DFT results

Crystal	Space group	Method	Remark	Result	measured
rhombohedral Sb2Te3	R-3m	r2SCAN+D4	-	phononic thermal conductivity κ_ph parallel to the crystallographic a axis at 300 K from the BTE at the r2SCAN level 1.94 W/m·K; lattice thermal cond. κ_latt ∥ b (T = 300 K, r2SCAN, Boltzmann eq.) 1.94 W/m·K; κ_L along c at 300 K (r2SCAN-BTE) 0.61 W/m·K; four-phonon scattering fraction for heat-carrying modes at 300 K from the Boltzmann transport equation with r2SCAN 9.0 %; Λ_50 at 300 K (phonon BTE, r2SCAN) 15.9 nm; lattice contribution to the thermal conductivity at 300 K (directional average, single isotope per element, r2SCAN + BTE) 1.50 W/m·K	thermal conductivity = 4 W/(m K) (in the basal plane, bulk, approximate), thermal conductivity = 1.6 W/(m K) (single crystal, 2.1e+20 carriers per cm³, along c, 300 K, p-type)
chalcopyrite silver indium ditelluride	-	r2SCAN+rVV10	-	phononic thermal conductivity κ_ph parallel to the crystallographic a axis at 300 K from the BTE at the r2SCAN level 1.53 W/m·K; lattice thermal cond. κ_latt ∥ b (T = 300 K, r2SCAN, Boltzmann eq.) 1.53 W/m·K; κ_L along c at 300 K (r2SCAN-BTE) 1.69 W/m·K; Λ_50 at 300 K (phonon BTE, r2SCAN) 89.1 nm; lattice contribution to the thermal conductivity at 300 K (directional average, single isotope per element, r2SCAN + BTE) 1.59 W/m·K; four-phonon scattering fraction for heat-carrying modes at 300 K from the Boltzmann transport equation with r2SCAN 34.8 %	thermal conductivity = 0.8 W/(m K) (chalcopyrite, polycrystal, total thermal conductivity), thermal conductivity = 0.015 W/(cm K) (chalcopyrite)
rhombohedral CdCaO2	No. 166	r2SCAN	-	phononic thermal conductivity κ_ph parallel to the crystallographic a axis at 300 K from the BTE at the r2SCAN level 9.59 W/m·K; lattice thermal cond. κ_latt ∥ b (T = 300 K, r2SCAN, Boltzmann eq.) 9.59 W/m·K; κ_L along c at 300 K (r2SCAN-BTE) 6.75 W/m·K; Λ_50 at 300 K (phonon BTE, r2SCAN) 16.2 nm; lattice contribution to the thermal conductivity at 300 K (directional average, single isotope per element, r2SCAN + BTE) 8.80 W/m·K; four-phonon scattering fraction for heat-carrying modes at 300 K from the Boltzmann transport equation with r2SCAN 10.0 %	-
orthorhombic iron diboride (FeB2)	No. 62	r2SCAN	-	phononic thermal conductivity κ_ph parallel to the crystallographic a axis at 300 K from the BTE at the r2SCAN level 50.54 W/m·K; lattice thermal cond. κ_latt ∥ b (T = 300 K, r2SCAN, Boltzmann eq.) 56.94 W/m·K; κ_L along c at 300 K (r2SCAN-BTE) 51.65 W/m·K; Λ_50 at 300 K (phonon BTE, r2SCAN) 79.5 nm; lattice contribution to the thermal conductivity at 300 K (directional average, single isotope per element, r2SCAN + BTE) 55.82 W/m·K; four-phonon scattering fraction for heat-carrying modes at 300 K from the Boltzmann transport equation with r2SCAN 2.3 %	-
rhombohedral CdHgSeS	No. 160	r2SCAN	-	phononic thermal conductivity κ_ph parallel to the crystallographic a axis at 300 K from the BTE at the r2SCAN level 1.35 W/m·K; lattice thermal cond. κ_latt ∥ b (T = 300 K, r2SCAN, Boltzmann eq.) 1.35 W/m·K; κ_L along c at 300 K (r2SCAN-BTE) 0.97 W/m·K; Λ_50 at 300 K (phonon BTE, r2SCAN) 10.4 nm; lattice contribution to the thermal conductivity at 300 K (directional average, single isotope per element, r2SCAN + BTE) 1.23 W/m·K; four-phonon scattering fraction for heat-carrying modes at 300 K from the Boltzmann transport equation with r2SCAN 48.5 %	-
cubic CdCa3S4	No. 215	r2SCAN	-	phononic thermal conductivity κ_ph parallel to the crystallographic a axis at 300 K from the BTE at the r2SCAN level 5.50 W/m·K; lattice thermal cond. κ_latt ∥ b (T = 300 K, r2SCAN, Boltzmann eq.) 5.50 W/m·K; κ_L along c at 300 K (r2SCAN-BTE) 5.50 W/m·K; Λ_50 at 300 K (phonon BTE, r2SCAN) 20.4 nm; lattice contribution to the thermal conductivity at 300 K (directional average, single isotope per element, r2SCAN + BTE) 5.57 W/m·K; four-phonon scattering fraction for heat-carrying modes at 300 K from the Boltzmann transport equation with r2SCAN 10.3 %	-
beta-gallium sesquiselenide	-	r2SCAN+rVV10	-	phononic thermal conductivity κ_ph parallel to the crystallographic a axis at 300 K from the BTE at the r2SCAN level 5.62 W/m·K; lattice thermal cond. κ_latt ∥ b (T = 300 K, r2SCAN, Boltzmann eq.) 4.30 W/m·K; κ_L along c at 300 K (r2SCAN-BTE) 6.18 W/m·K; Λ_50 at 300 K (phonon BTE, r2SCAN) 74.2 nm; lattice contribution to the thermal conductivity at 300 K (directional average, single isotope per element, r2SCAN + BTE) 5.36 W/m·K; four-phonon scattering fraction for heat-carrying modes at 300 K from the Boltzmann transport equation with r2SCAN 9.5 %	Ga2Se3 (phase not stated): thermal conductivity = 0.5 W/(m K) (298 K); Ga2Se3 (sphalerite, F-43m): thermal conductivity = 0.51 W/(m K) (300 K, lattice part)
Ga8BiAs7	F-43m	r2SCAN	-	phononic thermal conductivity κ_ph parallel to the crystallographic a axis at 300 K from the BTE at the r2SCAN level 18.44 W/m·K; lattice thermal cond. κ_latt ∥ b (T = 300 K, r2SCAN, Boltzmann eq.) 18.44 W/m·K; κ_L along c at 300 K (r2SCAN-BTE) 18.44 W/m·K; Λ_50 at 300 K (phonon BTE, r2SCAN) 112.7 nm; lattice contribution to the thermal conductivity at 300 K (directional average, single isotope per element, r2SCAN + BTE) 18.68 W/m·K; four-phonon scattering fraction for heat-carrying modes at 300 K from the Boltzmann transport equation with r2SCAN 9.3 %	-
tetragonal Na2RbAsO4	No. 121	r2SCAN	-	phononic thermal conductivity κ_ph parallel to the crystallographic a axis at 300 K from the BTE at the r2SCAN level 2.52 W/m·K; lattice thermal cond. κ_latt ∥ b (T = 300 K, r2SCAN, Boltzmann eq.) 2.52 W/m·K; κ_L along c at 300 K (r2SCAN-BTE) 1.80 W/m·K; Λ_50 at 300 K (phonon BTE, r2SCAN) 12.6 nm; lattice contribution to the thermal conductivity at 300 K (directional average, single isotope per element, r2SCAN + BTE) 2.28 W/m·K; four-phonon scattering fraction for heat-carrying modes at 300 K from the Boltzmann transport equation with r2SCAN 14.6 %	-
orthorhombic K2As2P	No. 69	r2SCAN+rVV10	-	phononic thermal conductivity κ_ph parallel to the crystallographic a axis at 300 K from the BTE at the r2SCAN level 0.82 W/m·K; lattice thermal cond. κ_latt ∥ b (T = 300 K, r2SCAN, Boltzmann eq.) 0.95 W/m·K; κ_L along c at 300 K (r2SCAN-BTE) 0.80 W/m·K; Λ_50 at 300 K (phonon BTE, r2SCAN) 15.7 nm; lattice contribution to the thermal conductivity at 300 K (directional average, single isotope per element, r2SCAN + BTE) 0.86 W/m·K; four-phonon scattering fraction for heat-carrying modes at 300 K from the Boltzmann transport equation with r2SCAN 18.0 %	-
InAl2N3	Cmc21	r2SCAN+rVV10	-	phononic thermal conductivity κ_ph parallel to the crystallographic a axis at 300 K from the BTE at the r2SCAN level 62.83 W/m·K; lattice thermal cond. κ_latt ∥ b (T = 300 K, r2SCAN, Boltzmann eq.) 67.96 W/m·K; κ_L along c at 300 K (r2SCAN-BTE) 66.16 W/m·K; Λ_50 at 300 K (phonon BTE, r2SCAN) 784.6 nm; lattice contribution to the thermal conductivity at 300 K (directional average, single isotope per element, r2SCAN + BTE) 65.86 W/m·K; four-phonon scattering fraction for heat-carrying modes at 300 K from the Boltzmann transport equation with r2SCAN 2.7 %	-
hexagonal Sr3AsP2	No. 189	r2SCAN	-	phononic thermal conductivity κ_ph parallel to the crystallographic a axis at 300 K from the BTE at the r2SCAN level 3.65 W/m·K; lattice thermal cond. κ_latt ∥ b (T = 300 K, r2SCAN, Boltzmann eq.) 3.65 W/m·K; κ_L along c at 300 K (r2SCAN-BTE) 3.80 W/m·K; Λ_50 at 300 K (phonon BTE, r2SCAN) 35.8 nm; lattice contribution to the thermal conductivity at 300 K (directional average, single isotope per element, r2SCAN + BTE) 3.71 W/m·K; four-phonon scattering fraction for heat-carrying modes at 300 K from the Boltzmann transport equation with r2SCAN 5.9 %	-
tetragonal InMg2AgTe4	No. 121	r2SCAN	-	phononic thermal conductivity κ_ph parallel to the crystallographic a axis at 300 K from the BTE at the r2SCAN level 2.86 W/m·K; lattice thermal cond. κ_latt ∥ b (T = 300 K, r2SCAN, Boltzmann eq.) 2.86 W/m·K; κ_L along c at 300 K (r2SCAN-BTE) 2.68 W/m·K; Λ_50 at 300 K (phonon BTE, r2SCAN) 96.7 nm; lattice contribution to the thermal conductivity at 300 K (directional average, single isotope per element, r2SCAN + BTE) 2.84 W/m·K; four-phonon scattering fraction for heat-carrying modes at 300 K from the Boltzmann transport equation with r2SCAN 27.4 %	-
rhombohedral AlCdSbTe	No. 160	r2SCAN	-	phononic thermal conductivity κ_ph parallel to the crystallographic a axis at 300 K from the BTE at the r2SCAN level 9.76 W/m·K; lattice thermal cond. κ_latt ∥ b (T = 300 K, r2SCAN, Boltzmann eq.) 9.76 W/m·K; κ_L along c at 300 K (r2SCAN-BTE) 7.01 W/m·K; Λ_50 at 300 K (phonon BTE, r2SCAN) 60.0 nm; lattice contribution to the thermal conductivity at 300 K (directional average, single isotope per element, r2SCAN + BTE) 9.03 W/m·K; four-phonon scattering fraction for heat-carrying modes at 300 K from the Boltzmann transport equation with r2SCAN 20.0 %	-
rhombohedral ordered Cd0.8Zn0.2Se	No. 160	r2SCAN+rVV10	-	phononic thermal conductivity κ_ph parallel to the crystallographic a axis at 300 K from the BTE at the r2SCAN level 4.10 W/m·K; lattice thermal cond. κ_latt ∥ b (T = 300 K, r2SCAN, Boltzmann eq.) 4.10 W/m·K; κ_L along c at 300 K (r2SCAN-BTE) 3.70 W/m·K; Λ_50 at 300 K (phonon BTE, r2SCAN) 87.7 nm; lattice contribution to the thermal conductivity at 300 K (directional average, single isotope per element, r2SCAN + BTE) 4.03 W/m·K; four-phonon scattering fraction for heat-carrying modes at 300 K from the Boltzmann transport equation with r2SCAN 33.0 %	-
Al2SbAs	I-42d	r2SCAN+rVV10	-	phononic thermal conductivity κ_ph parallel to the crystallographic a axis at 300 K from the BTE at the r2SCAN level 42.79 W/m·K; lattice thermal cond. κ_latt ∥ b (T = 300 K, r2SCAN, Boltzmann eq.) 42.79 W/m·K; κ_L along c at 300 K (r2SCAN-BTE) 39.61 W/m·K; Λ_50 at 300 K (phonon BTE, r2SCAN) 412.2 nm; lattice contribution to the thermal conductivity at 300 K (directional average, single isotope per element, r2SCAN + BTE) 42.60 W/m·K; four-phonon scattering fraction for heat-carrying modes at 300 K from the Boltzmann transport equation with r2SCAN 14.7 %	-
tetragonal Cu2BaO2	No. 141	r2SCAN	-	phononic thermal conductivity κ_ph parallel to the crystallographic a axis at 300 K from the BTE at the r2SCAN level 3.17 W/m·K; lattice thermal cond. κ_latt ∥ b (T = 300 K, r2SCAN, Boltzmann eq.) 3.17 W/m·K; κ_L along c at 300 K (r2SCAN-BTE) 2.30 W/m·K; Λ_50 at 300 K (phonon BTE, r2SCAN) 11.2 nm; lattice contribution to the thermal conductivity at 300 K (directional average, single isotope per element, r2SCAN + BTE) 2.90 W/m·K; four-phonon scattering fraction for heat-carrying modes at 300 K from the Boltzmann transport equation with r2SCAN 15.3 %	-
MgBe3Te4	P-43m	r2SCAN	-	phononic thermal conductivity κ_ph parallel to the crystallographic a axis at 300 K from the BTE at the r2SCAN level 19.55 W/m·K; lattice thermal cond. κ_latt ∥ b (T = 300 K, r2SCAN, Boltzmann eq.) 19.55 W/m·K; κ_L along c at 300 K (r2SCAN-BTE) 19.55 W/m·K; Λ_50 at 300 K (phonon BTE, r2SCAN) 86.0 nm; lattice contribution to the thermal conductivity at 300 K (directional average, single isotope per element, r2SCAN + BTE) 22.11 W/m·K; four-phonon scattering fraction for heat-carrying modes at 300 K from the Boltzmann transport equation with r2SCAN 8.9 %	-
tetragonal silver gallium ditelluride (AgGaTe2)	No. 122	r2SCAN	-	phononic thermal conductivity κ_ph parallel to the crystallographic a axis at 300 K from the BTE at the r2SCAN level 1.74 W/m·K; lattice thermal cond. κ_latt ∥ b (T = 300 K, r2SCAN, Boltzmann eq.) 1.74 W/m·K; κ_L along c at 300 K (r2SCAN-BTE) 1.73 W/m·K; Λ_50 at 300 K (phonon BTE, r2SCAN) 69.9 nm; lattice contribution to the thermal conductivity at 300 K (directional average, single isotope per element, r2SCAN + BTE) 1.74 W/m·K; four-phonon scattering fraction for heat-carrying modes at 300 K from the Boltzmann transport equation with r2SCAN 23.7 %	thermal conductivity = 1 W/(m K) (chalcopyrite, 300 K)
cubic dimagnesium silicide (Mg2Si)	No. 225	r2SCAN	-	phononic thermal conductivity κ_ph parallel to the crystallographic a axis at 300 K from the BTE at the r2SCAN level 12.46 W/m·K; lattice thermal cond. κ_latt ∥ b (T = 300 K, r2SCAN, Boltzmann eq.) 12.46 W/m·K; κ_L along c at 300 K (r2SCAN-BTE) 12.46 W/m·K; Λ_50 at 300 K (phonon BTE, r2SCAN) 27.8 nm; lattice contribution to the thermal conductivity at 300 K (directional average, single isotope per element, r2SCAN + BTE) 13.54 W/m·K; four-phonon scattering fraction for heat-carrying modes at 300 K from the Boltzmann transport equation with r2SCAN 8.4 %	thermal conductivity = 7.91 W/(m K), thermal conductivity = 8 W/(m K) (300 K, lattice part, approximate)
orthorhombic LiGe2N3	No. 36	r2SCAN	-	phononic thermal conductivity κ_ph parallel to the crystallographic a axis at 300 K from the BTE at the r2SCAN level 42.07 W/m·K; lattice thermal cond. κ_latt ∥ b (T = 300 K, r2SCAN, Boltzmann eq.) 53.59 W/m·K; κ_L along c at 300 K (r2SCAN-BTE) 61.84 W/m·K; Λ_50 at 300 K (phonon BTE, r2SCAN) 209.2 nm; lattice contribution to the thermal conductivity at 300 K (directional average, single isotope per element, r2SCAN + BTE) 58.52 W/m·K; four-phonon scattering fraction for heat-carrying modes at 300 K from the Boltzmann transport equation with r2SCAN 3.0 %	-
triclinic Al2Si4O12	No. 2	r2SCAN+rVV10	-	phononic thermal conductivity κ_ph parallel to the crystallographic a axis at 300 K from the BTE at the r2SCAN level 26.86 W/m·K; lattice thermal cond. κ_latt ∥ b (T = 300 K, r2SCAN, Boltzmann eq.) 27.53 W/m·K; κ_L along c at 300 K (r2SCAN-BTE) 3.12 W/m·K; Λ_50 at 300 K (phonon BTE, r2SCAN) 38.6 nm; lattice contribution to the thermal conductivity at 300 K (directional average, single isotope per element, r2SCAN + BTE) 19.81 W/m·K; four-phonon scattering fraction for heat-carrying modes at 300 K from the Boltzmann transport equation with r2SCAN 8.2 %	-
CdV2O6	Pbcn	r2SCAN	-	phononic thermal conductivity κ_ph parallel to the crystallographic a axis at 300 K from the BTE at the r2SCAN level 2.48 W/m·K; lattice thermal cond. κ_latt ∥ b (T = 300 K, r2SCAN, Boltzmann eq.) 2.00 W/m·K; κ_L along c at 300 K (r2SCAN-BTE) 4.25 W/m·K; Λ_50 at 300 K (phonon BTE, r2SCAN) 12.4 nm; lattice contribution to the thermal conductivity at 300 K (directional average, single isotope per element, r2SCAN + BTE) 2.94 W/m·K; four-phonon scattering fraction for heat-carrying modes at 300 K from the Boltzmann transport equation with r2SCAN 9.0 %	-
tetragonal BeHgSe2	No. 122	r2SCAN	-	phononic thermal conductivity κ_ph parallel to the crystallographic a axis at 300 K from the BTE at the r2SCAN level 1.63 W/m·K; lattice thermal cond. κ_latt ∥ b (T = 300 K, r2SCAN, Boltzmann eq.) 1.63 W/m·K; κ_L along c at 300 K (r2SCAN-BTE) 1.43 W/m·K; Λ_50 at 300 K (phonon BTE, r2SCAN) 77.5 nm; lattice contribution to the thermal conductivity at 300 K (directional average, single isotope per element, r2SCAN + BTE) 1.57 W/m·K; four-phonon scattering fraction for heat-carrying modes at 300 K from the Boltzmann transport equation with r2SCAN 24.5 %	-
tetragonal La2SrSe4	No. 122	r2SCAN+rVV10	-	phononic thermal conductivity κ_ph parallel to the crystallographic a axis at 300 K from the BTE at the r2SCAN level 1.75 W/m·K; lattice thermal cond. κ_latt ∥ b (T = 300 K, r2SCAN, Boltzmann eq.) 1.75 W/m·K; κ_L along c at 300 K (r2SCAN-BTE) 1.79 W/m·K; Λ_50 at 300 K (phonon BTE, r2SCAN) 12.4 nm; lattice contribution to the thermal conductivity at 300 K (directional average, single isotope per element, r2SCAN + BTE) 1.79 W/m·K; four-phonon scattering fraction for heat-carrying modes at 300 K from the Boltzmann transport equation with r2SCAN 7.0 %	-
cubic lutetium stannate (Lu2Sn2O7)	No. 227	r2SCAN	-	phononic thermal conductivity κ_ph parallel to the crystallographic a axis at 300 K from the BTE at the r2SCAN level 2.41 W/m·K; lattice thermal cond. κ_latt ∥ b (T = 300 K, r2SCAN, Boltzmann eq.) 2.41 W/m·K; κ_L along c at 300 K (r2SCAN-BTE) 2.41 W/m·K; Λ_50 at 300 K (phonon BTE, r2SCAN) 18.5 nm; lattice contribution to the thermal conductivity at 300 K (directional average, single isotope per element, r2SCAN + BTE) 2.42 W/m·K; four-phonon scattering fraction for heat-carrying modes at 300 K from the Boltzmann transport equation with r2SCAN 17.7 %	-
CuIn3P2Te2	P-4m2	r2SCAN	-	phononic thermal conductivity κ_ph parallel to the crystallographic a axis at 300 K from the BTE at the r2SCAN level 12.97 W/m·K; lattice thermal cond. κ_latt ∥ b (T = 300 K, r2SCAN, Boltzmann eq.) 12.97 W/m·K; κ_L along c at 300 K (r2SCAN-BTE) 7.76 W/m·K; Λ_50 at 300 K (phonon BTE, r2SCAN) 115.2 nm; lattice contribution to the thermal conductivity at 300 K (directional average, single isotope per element, r2SCAN + BTE) 11.39 W/m·K; four-phonon scattering fraction for heat-carrying modes at 300 K from the Boltzmann transport equation with r2SCAN 18.8 %	-
monoclinic EuB2S4	No. 14	r2SCAN	without scattering by spins	phononic thermal conductivity κ_ph parallel to the crystallographic a axis at 300 K from the BTE at the r2SCAN level 1.82 W/m·K; lattice thermal cond. κ_latt ∥ b (T = 300 K, r2SCAN, Boltzmann eq.) 2.06 W/m·K; κ_L along c at 300 K (r2SCAN-BTE) 2.88 W/m·K; lattice contribution to the thermal conductivity at 300 K (directional average, single isotope per element, r2SCAN + BTE) 2.19 W/m·K; lattice thermal conductivity along the most conductive direction at 300 K (BTE, r2SCAN) 2.92 W/m·K	-
smithsonite (ZnCO3)	R-3c	r2SCAN	-	phononic thermal conductivity κ_ph parallel to the crystallographic a axis at 300 K from the BTE at the r2SCAN level 5.16 W/m·K; lattice thermal cond. κ_latt ∥ b (T = 300 K, r2SCAN, Boltzmann eq.) 5.16 W/m·K; κ_L along c at 300 K (r2SCAN-BTE) 5.47 W/m·K; Λ_50 at 300 K (phonon BTE, r2SCAN) 13.7 nm; lattice contribution to the thermal conductivity at 300 K (directional average, single isotope per element, r2SCAN + BTE) 5.34 W/m·K; four-phonon scattering fraction for heat-carrying modes at 300 K from the Boltzmann transport equation with r2SCAN 8.0 %	thermal conductivity = 3.31 W/(m K) (polycrystal, 99% dense, 308 K, measured on a machined disk)
tetragonal CdCuAgSiTe4	No. 82	r2SCAN+rVV10	-	phononic thermal conductivity κ_ph parallel to the crystallographic a axis at 300 K from the BTE at the r2SCAN level 2.06 W/m·K; lattice thermal cond. κ_latt ∥ b (T = 300 K, r2SCAN, Boltzmann eq.) 2.06 W/m·K; κ_L along c at 300 K (r2SCAN-BTE) 1.73 W/m·K; Λ_50 at 300 K (phonon BTE, r2SCAN) 75.7 nm; lattice contribution to the thermal conductivity at 300 K (directional average, single isotope per element, r2SCAN + BTE) 1.97 W/m·K; four-phonon scattering fraction for heat-carrying modes at 300 K from the Boltzmann transport equation with r2SCAN 20.8 %	-
defect chalcopyrite CdGa2Se4	I-4	r2SCAN	-	phononic thermal conductivity κ_ph parallel to the crystallographic a axis at 300 K from the BTE at the r2SCAN level 4.65 W/m·K; lattice thermal cond. κ_latt ∥ b (T = 300 K, r2SCAN, Boltzmann eq.) 4.65 W/m·K; κ_L along c at 300 K (r2SCAN-BTE) 5.35 W/m·K; Λ_50 at 300 K (phonon BTE, r2SCAN) 97.2 nm; lattice contribution to the thermal conductivity at 300 K (directional average, single isotope per element, r2SCAN + BTE) 4.98 W/m·K; four-phonon scattering fraction for heat-carrying modes at 300 K from the Boltzmann transport equation with r2SCAN 9.8 %	-
monoclinic Zn2CdSe3	No. 9	r2SCAN	-	phononic thermal conductivity κ_ph parallel to the crystallographic a axis at 300 K from the BTE at the r2SCAN level 6.56 W/m·K; lattice thermal cond. κ_latt ∥ b (T = 300 K, r2SCAN, Boltzmann eq.) 5.72 W/m·K; κ_L along c at 300 K (r2SCAN-BTE) 6.23 W/m·K; Λ_50 at 300 K (phonon BTE, r2SCAN) 159.2 nm; lattice contribution to the thermal conductivity at 300 K (directional average, single isotope per element, r2SCAN + BTE) 6.29 W/m·K; four-phonon scattering fraction for heat-carrying modes at 300 K from the Boltzmann transport equation with r2SCAN 13.8 %	-